| Compound | Space group | Method | Remark | Result | expt. |
|---|---|---|---|---|---|
| CsTaS3(10-11) | P63/mmc, No. 194 | r²SCAN+rVV10 | perhaps lowered by a distortion | surface energy 0.30 J/m2 | - |
| Fe2Co3Al | I4/mmm, No. 139 | r2SCAN | - | volume 11.4 Å³/atom | - |
| Sn4Si2TeSe2S5 | P1, No. 1 | r²SCAN+rVV10 | - | density 4.42 g/cm³; energy above competing phases 48 meV/atom; cohesive energy 3.87 eV/atom | - |
| CsMgF3 | R-3m, No. 166 | HSE06 | - | net magnetic moment 0.00 μB/atom | - |
| PbCu2WO6 | Pbca | r²SCAN+U | - | volume 14.1 Å³/atom | - |
| TlNbSe3 | Cmc21, No. 36 | r²SCAN+rVV10 | - | shear modulus 17 GPa; Young's modulus 44 GPa | - |
| Tl2In4GeSe8 | P4 | r²SCAN+rVV10 | - | density 6.33 g/cm³; cohesive energy 3.27 eV/atom | - |
| LiB | R-3m, No. 166 | r2SCAN | - | net magnetic moment 0.00 μB/atom | - |
| YSeS(100) | P21/c, No. 14 | r2SCAN | - | surface energy 0.45 J/m2 | - |
| Li2ThAs2 | P-3m1, No. 164 | r2SCAN | - | density 5.87 g/cm³; energy above competing phases -45 meV/atom; cohesive energy 4.18 eV/atom | - |
| alpha-SnTe | - | r²SCAN+rVV10 | - | shear modulus 24 GPa; Young's modulus 60 GPa | SnTe (Fm-3m): shear modulus 20.8 GPa (isotropic average of measured elastic constants), Young's modulus 51.2 GPa (ultrasonic pulse echo) |
| Ta3SeS8 | P21/m | r²SCAN+D3 | - | volume 18.3 Å³/atom | - |